First-principles data

CsCl-type RuTi by PBE => density 8.459 g/cm³, mean distance to the nearest neighbour 2.668 Å, lattice constant a 3.081 Å, mean distance from the Ti site to its 8 nearest neighbours 2.668 Å [observed: a = 3.06 Å (CsCl type)]
Zn3P2 (Ia-3, #206) by PBEsol => volume 18 Å³ per atom [observed: Zn3P2 (P42/nmc): volume 18.59 Å³/atom (diffraction)]
β-GaS, -2.25% biaxial strain in the (0001) plane by LDA => lowest optical phonon at the zone centre (negative if imaginary) 15.29 cm⁻¹
PdIrMn2 (C2/m, #12), +2% biaxial strain in the (001) plane by PBEsol => density of states within about 0.4 eV of the Fermi level 0.953 states/eV per atom, largest spin moment on one atom 3.157 μB, energy relative to the unstrained cell 9.172 meV/atom, mean in-plane stress, positive in tension 5.401 GPa
Cd2Zn3S5 (R3m), +1.2% biaxial strain in the (0001) plane by Stillinger-Weber (force field) => energy relative to the unstrained cell 3.016 meV/atom, mean in-plane stress, positive in tension 1.840 GPa
In2PAs (P-4m2, #115), +2% uniaxial strain along [001] by r2SCAN => volume 27 Å³ per atom
NiPdCoMn (Pmmm, #47), +1% biaxial strain in the (001) plane by LDA => density of states within about 0.2 eV of the Fermi level 1.399 states/eV per atom, spin polarisation near the Fermi level -6.11 %, largest spin moment on one atom 2.958 μB
LuLaMgO4 (I4mm, #107) by HSE06@PBE => calculated smallest direct gap 4.865 eV
tetragonal SrHfO3 (I4/mcm) by LDA (remark: doubtful: it includes the strain energy of another functional's geometry) => energy relative to the Cmcm structure 1.63 meV/atom
TiWO4 (P21/c, #14) by PET-MAD-S 1.6 (machine-learned potential) => volume 11 Å³ per atom
fluorite CdF2 (Fm-3m) by PBE (remark: without LO-TO splitting) => top optical phonon 285 cm⁻¹ [observed: highest zone-centre phonon 315 cm⁻¹ (300 K, Raman scattering)]
Nb2TaK3O9 (Cmmm, #65), -1% uniaxial strain along [010] by PBEsol => energy relative to the unstrained cell 1.180 meV/atom, uniaxial stress, positive in tension -2.772 GPa
KI (Fm-3m) by r2SCAN (remark: doubtful) => longitudinal speed of sound in a polycrystal 2.640 km/s, transverse speed of sound in a polycrystal 1.467 km/s, elastic Debye temperature 137.6 K [observed: longitudinal speed of sound 2.536 km/s (rock salt, single crystal, 295 K, Hill average of single-crystal constants, ultrasonic pulse), transverse speed of sound 1.382 km/s (rock salt, single crystal, 295 K, Hill average of single-crystal constants, ultrasonic pulse), Debye temperature 132 K (cubic)]
4H-ZnS (P63mc), started as P63mc (form 1) by PBEsol => energy of formation -0.9 eV per atom [observed: ZnS (phase not stated): formation enthalpy -48.5 kcal/mol, or -1.05 eV/atom (298 K)]
Hf5NbN6 (P-3m1), +1% biaxial strain in the (0001) plane, other dimensions held by LDA => density of states within about 0.4 eV of the Fermi level 0.310 states/eV per atom, energy relative to the unstrained cell 4.908 meV/atom, mean in-plane stress, positive in tension 6.750 GPa
MgAg2C2O6 (R-3, #148), on the lattice of Na2MgC2O6 by HSE06 => calculated band gap 3.3 eV
chalcopyrite AlCuSe2 (I-42d, #122), +1.5% biaxial strain in the (001) plane by PBEsol => calculated smallest direct gap 0.877 eV [observed: unstrained AlCuSe2 (I-42d): band gap 2.61 eV (diffuse reflectance)]
CuPb2O3 (Immm, #71) by PBE => lattice constant a 3.546 Å, lattice constant b 4.003 Å, lattice constant c 13.16 Å, density 9.348 g/cm³, mean distance to the nearest neighbour 2.181 Å
Ti2NbCN2 (P3m1) by PET-OMAD-S (machine-learned potential) (remark: without LO-TO splitting) => top optical phonon 667 cm⁻¹
SnTiSr2O6 (Fm-3m, #225) by vdW-DF-C09 => volume 13 Å³ per atom
Al2O3 (R-3, #148) by r2SCAN => mean electronic relative permittivity 2.974, long-wavelength refractive index (mean over directions) 1.724, birefringence (extraordinary less ordinary index) -0.038 [observed: Al2O3 (corundum, R-3c): size of the birefringence 0.008 (single crystal, visible); Al2O3 (phase not stated): electronic permittivity 3.13, refractive index 1.76 (mean index)]
AlInP2 (P-4m2, #115) by MS2 => hole mass (harmonic mean over directions) 0.305 m_e
fresnoite (TiBa2Si2O8) by LDA => lattice constant a 8.466 Å, lattice constant c 5.107 Å, density 4.597 g/cm³, mean distance to the nearest neighbour 1.779 Å, shortest distance from Si to its first shell of neighbours 1.588 Å, longest distance from Si to its first shell of neighbours 1.656 Å [observed: a = 8.521, c = 5.21 Å (fresnoite, tetragonal, single crystal), density 4.446 g/cm³ (fresnoite, tetragonal, single crystal)]
ZrTa5C6 (P-3m1) by PBEsol => volume 11 Å³ per atom
Heusler Zn2CuAu (Fm-3m, #225) by PBEsol => density 11.66 g/cm³, mean distance to the nearest neighbour 2.625 Å, lattice constant a 6.063 Å, mean distance from the Cu site to its 8 nearest neighbours 2.625 Å [observed: a = 6.112 Å (Cu2MnAl type)]
HfTiCN (P4/mmm, #123) by PBEsol => volume 11 Å³ per atom
cubic CdCsCl3 by PET-OMAD-S (machine-learned potential) => volume 28 Å³ per atom [observed: volume 28.12 Å³/atom (diffraction)]
HfWMo2N4 (P2/m), at 2 GPa by PBE => lattice constant a 4.985 Å, lattice constant b 2.915 Å, lattice constant c 5.771 Å, density 12.09 g/cm³, mean distance to the nearest neighbour 2.193 Å, shortest distance from N to its first shell of neighbours 2.178 Å
Ni2AsSb (P-6m2, #187), +3% uniaxial strain along [11-20] by PBEsol => volume 16 Å³ per atom
RePtSe4 (P3m1, #156), at 3 GPa by rev-vdW-DF2 => volume 20 Å³ per atom
2H-WSe2 (P63/mmc, #194) by PBE0 => calculated band gap 2.0 eV [observed: band gap 1.23 eV]
Sc2AlBiO6 (R3), R3 order with 38% unlike pairs by PBEsol => volume 12 Å³ per atom